compound; space group; theory; calculated bandgap energy [eV]; measured
Na5Cu7O6; Immm, orthorhombic; HSE06; 2.4; -
α-Cu3V2O8; P-1, triclinic; r2SCAN+U; 1.8; band gap 2.18 eV (powder, diffuse reflectance)
CsAg4InSnAs4Se12; I-4, tetragonal; HSE06; 1.5; -
Zr3Ti2MoN; Fd-3m; r²SCAN; 0.0; -